Task: estimate the DSH result for CsK₂Rb₂F₅ (C2/m, no. 12).
Answer: theoretical smallest direct gap 11.68 eV

Q: What does HSE06 give for tantalum pentoxide (Ta₂O₅) (Pbam, no. 55)?
A: The theoretical smallest direct gap is 4.558 eV and the energy relative to the Cmmm structure is 74.33 meV/atom.
Experiment gives Ta2O5 (Amm2) a band gap of 4.0 eV (powder, diffuse reflectance).

Q: What does DD-RSH-CAM give for MgAg2SiTe4 (I-4)?
A: The theoretical smallest direct gap is 1.944 eV.

Q: What does Hartree-Fock give for BaPbBO₃Br (P3, no. 143) (+1.2% equibiaxial strain in (0001))?
A: The theoretical smallest direct gap is 11.21 eV.